* trigonal GaN₃Sc₂ [P3̄m1], Zr_Sc, 1 in 8: PBE substitution energy 0.36 eV
* rhombohedral C₃Hf₄N [R3̄m], Zr_Hf (next to 6 C), 6.25% Zr: PBE lattice constant a 3.275 Å, lattice constant c 32.02 Å, mean distance from the doped site to its 6 nearest neighbours 2.343 Å, change in volume per atom 0.268 %
* SrCuO2 [Cmcm], neutral Li interstitial, 32-atom cell, from the pure elements: PBE (remark: doubtful: it includes the strain energy of another functional's geometry) formation energy -0.96 eV
* (110) magnesium oxide surface, 6.0 Å film: revTPSS ionization energy 4.70 eV; vs experimental value: MgO (Fm-3m): ionisation energy = 9.1 eV (UPS)
* monoclinic CO₆SiTi [P2]: rSCAN (remark: doubtful: it includes the strain energy of another functional's geometry) energy of mixing from TiSi2O6 and TiC2O6 in the C222 structure -1.551 meV/atom
* orthorhombic vanadium(III) oxychloride [Pmmn]: r2SCAN+rVV10 largest spin moment on one atom 1.869 μB; vs experimental value: ordered moment = 1.48 μB (orthorhombic, for V, 4 K)
* CdZnTeSe [R3m]: LDA calculated band gap 0.72 eV
* In2AlGaO6 [R3]: HSE06@PBE calculated band gap 3.76 eV
* monoclinic Ge₃S₂SeSn₃Te₃ [Cm]: MACE-MPA-0 (machine-learned potential) bulk modulus 32 GPa
* cubic cesium hexachlorogermanate [Fm3̄m], Csᵢ⁰, 36-atom cell: PBEsol (remark: doubtful) net spin moment of the cell 0.000 μB, largest spin moment on one atom 0.000 μB
* cubic Co₂S₄Zn [Fd3̄m], S_Co⁰, 28-atom cell: PBE (remark: doubtful) calculated gap between filled and empty levels 0.000 eV
* CrTiHfN3 [Imm2], neutral Cr vacancy, 30-atom cell: PBE mean outward shift of the defect site's first shell of neighbours 0.111 Å, largest shift of a host atom 0.144 Å
* rhodium(III) sulfide, slab model of the (0001) surface, about 8 Å thick, with In for the outermost Rh: HSE06@PBE electron affinity 4.05 eV
* chalcostibite CuSbS2 [Pnma], (100) surface, 15.0 Å film: PBE calculated smallest direct gap 0.617 eV; vs experimental value: bulk CuSbS2 (Pnma): smallest direct gap = 1.45 eV (powder, diffuse reflectance)
* (100) tetragonal O₆SnSr₂Ti surface [I4/m], 11.2 Å film: PBEsol ionization energy 6.32 eV
* WTiS2Se2 [Cm], sheet, 2 layers: PBE+D3(BJ) cleavage energy 0.59 J/m²
* (001) NaCl-type tin selenide surface, 12.1 Å film: PBEsol ionization energy 4.22 eV; vs experimental value: SnSe (orthorhombic (GeS-type, Pnma)): ionisation energy = 4.92 eV ((100) face, XPS secondary cut-off)
* orthorhombic ordered Si₀.₅Ge₀.₅ [Imm2], under -1% of biaxial strain in the (001) plane ({100} on the underlying tetragonal axes): PBEsol lattice constant a 3.877 Å, lattice constant b 6.706 Å, lattice constant c 6.871 Å
* alpha-LiAlO2 [R-3m], (11-20) surface, 8.4 Å film: PBE+D3(BJ) calculated band gap 3.62 eV
* (001) monoclinic CoRu₃ surface [C2/m], 4.6 Å film: PBEsol mean distance to the nearest neighbour 2.495 Å, distance between the film's outermost nuclei 2.759 Å, shortest distance between two atoms 2.490 Å
* rhombohedral AsI₆P [R3]: PET-OMAD-S+D3(BJ) (machine-learned potential) shear modulus (Hill average) 13.86 GPa, Young's modulus (Hill average) 34.30 GPa, highest zone-centre vibration of the computed cell 254.8 cm⁻¹, energy of mixing from PI3 and AsI3 in the R-3 structure 2.277 meV/atom, Poisson's ratio (Hill average) 0.238
* Fe2Mn [P-3m1], (0001) surface, 6.0 Å film: PW91 (remark: not the ground state; doubtful: it includes the strain energy of another functional's geometry) surface energy 2.44 J/m²
* monoclinic beryllium iodide [C2/c], Li_Be, 1 in 10: optB88-vdW (remark: doubtful: it includes the strain energy of another functional's geometry) substitution energy -0.57 eV
* rhombohedral ordered Mg₀.₅Hg₀.₅Se [R3m], As_Se (next to 1 Hg and 3 Mg), 25% As: PBE lattice constant a 4.295 Å, lattice constant c 21.70 Å, mean distance from the doped site to its 4 nearest neighbours 2.644 Å, change in volume per atom 0.342 %
* SiO2 [Ima2], neutral Si vacancy, 36-atom cell, Si-rich: revPBE+D3(BJ) (remark: doubtful: it includes the strain energy of another functional's geometry) formation energy 15.82 eV
* orthorhombic CoNiPd₂ [Pmmm]: PET-OMat-S (machine-learned potential) formation energy 0.04 eV per atom
* TiTaGe2 [Amm2], (010) surface, 7.5 Å film: PBEsol surface energy 1.85 J/m²
* (112̄0) rhombohedral As₂BeGe surface [R3m], 5.7 Å film: PBE+rVV10L work function 5.34 eV
* tetragonal CdMoO₆Te [P4̄2₁m], free-standing 2D crystal, 2 layers: LDA electron affinity 5.33 eV
* monoclinic Ge₂NiPt₃Si₂ [Pm]: PBE formation energy -0.54 eV per atom
* GaAlNAs [P3m1]: PBE formation energy -0.33 eV per atom
* trigonal C₃Ta₂Zr [P3̄m1], Vac_Zr⁰, 24-atom cell: PBEsol density of states within about 0.4 eV of the Fermi level 0.261 states/eV per atom